Benchmark for NaGa(SeO3)2 (Pnma)

Volume
- lab: 12.87 Å³/atom (173 K, diffraction)
- calculated, r2SCAN: 12.99 Å³/atom